Compound	Symmetry	System	Functional	Remark	Result	experiment
PoAsBr	P3m1	-	r²SCAN+rVV10	-	volume per atom 29.2 Å³ per atom	-
K2NiF4-type Sr2TiO4	-	under biaxial strain of +1% in the (001) plane	mBJ	doubtful	CBM effective mass 0.83 m_0	-
AgCu2MnSe4	Fmm2	-	HSE06	-	magnetic moment per atom 0.25 μ_B/atom	-
Ti2Cu3	Cmcm	-	PBEsol	-	formation enthalpy -0.10 eV/atom	Ti2Cu3 (P4/nmm): formation enthalpy -46.8 kJ/mol (calorimetry)
W3MoSe2Te6	P3m1	-	LDA	-	theoretical lowest direct bandgap 0.415 eV	-
Cs2PdH6	Fm-3m	-	PET-MAD-S 1.6 (machine-learned potential)	without LO-TO splitting	highest-frequency Γ mode without LO–TO splitting 2022 cm⁻¹	-
Ba2Ir3O8	C2/m	-	MACE-MPA-0 (machine-learned potential)	-	volume per atom 15.6 Å³ per atom	-
HgZnTe2	P3m1	-	r2SCAN	-	volume per atom 32.0 Å³ per atom	-
IrCo2Cu2Al	Imm2	-	r²SCAN+rVV10	-	spin polarisation of the electronic states near the Fermi level -53.22 %; largest local spin magnetic moment μ_spin 1.931 Bohr magnetons	-
Sc3In3SnSe8	R-3m	P = 2 GPa	HSE06	-	theoretical energy gap 0.00 eV	-
A15 V3Ir	-	under biaxial strain of -2.4% in the (110) plane	PBEsol	-	theoretical energy gap 0.00 eV	unstrained V3Ir (A15, Pm-3n): band gap 0 eV (a metal, no gap)
Pb2MnTe4	R-3m	-	vdW-DF-cx	doubtful: it includes the strain energy of another functional's geometry	formation enthalpy -0.15 eV/atom	-